formula; space group; case; functional; remark; highest optical phonon frequency at Γ [1/cm]; measured
orthorhombic CSi3; Pmmn; -; GFN1-xTB (tight binding); without LO-TO splitting; 673; -
cubic AlNaCs2H6; Fm-3m; -; r2SCAN+D3(BJ); without LO-TO splitting; 1454; -
ZrIrCoAl; F-43m; -1.2% biaxial strain in the (001) plane; HSE06; without LO-TO splitting; 292; -
rhombohedral WSSe; R3m; +1.5% biaxial strain parallel to (0001), zero out-of-plane strain; GFN1-xTB (tight binding); "doubtful: it relaxed to a cell whose proportions differ from the given one's by over 8%; without LO-TO splitting"; 411; WSSe (Janus 2H-type monolayer, P3m1): highest zone-centre phonon 420 cm⁻¹ (monolayer, 298 K, Raman)
hexagonal VYN2; P63/mmc; lattice parameters set to YNbN2 values; PBEsol; without LO-TO splitting; 609; -
rhombohedral W3Nb2; R-3m; -; r2SCAN; without LO-TO splitting; 259; -
Ni2Cu3; R-3m; -; PBEsol; without LO-TO splitting; 287; -
VRh3; Pm-3m; +1.5% uniaxial strain along [111]; HSE06; without LO-TO splitting; 255; -
tetragonal NbSrNO2; P4mm; +3% shear, axes [100] and [001]; r2SCAN; without LO-TO splitting; 835; -
rhombohedral AlIn2ScN4; R3m; -; PET-MAD-S 1.6+D3(BJ) (machine-learned potential); without LO-TO splitting; 685; -
tetragonal Al6CuLa; P4/mmm; -; PET-OMAD-S (machine-learned potential); without LO-TO splitting; 407; -
HfMoGe; Pnma; +4.5% biaxial strain in the (100) plane, other dimensions held; SevenNet-l3i5 (machine-learned potential); without LO-TO splitting; 229; -
PbTe; P63/mmc; -; PBEsol; without LO-TO splitting; 108; PbTe (Fm-3m): highest zone-centre phonon 31.7 cm⁻¹ (a transverse optical mode, at 300 K)
B2 barium telluride; -; -; PBEsol; without LO-TO splitting; 72; -
cubic ordered MgTe0.25Se0.75; Pm-3m; -; HISS; without LO-TO splitting; 272; -
rhombohedral MoNb2HfO6; R3; -; PET-OMat-S (machine-learned potential); "doubtful: it relaxed to a cell whose proportions differ from the given one's by over 8%; without LO-TO splitting"; 531; -
tetragonal ordered Rb0.5K1.5O; P-4m2; -; PBEsol; without LO-TO splitting; 296; -
cubic BiHgMgLi; F-43m; -; PET-OMat-S (machine-learned potential); without LO-TO splitting; 193; -
rhombohedral calcium nitride fluoride; R-3m; -; PBEsol; without LO-TO splitting; 480; -
TiRh2In; Fm-3m; -; PBEsol; without LO-TO splitting; 205; -
cubic V3ZrC4; Pm-3m; lattice parameters set to TaV3C4 values; PBEsol; without LO-TO splitting; 843; -
LaPtGe2Sn; I4mm; -; r2SCAN; without LO-TO splitting; 218; -
rhombohedral Al2B3P4Sb; R3m; -; PBEsol; without LO-TO splitting; 753; -
orthorhombic ZnBa2O3; Immm; -; SevenNet-l3i5 (machine-learned potential); without LO-TO splitting; 424; -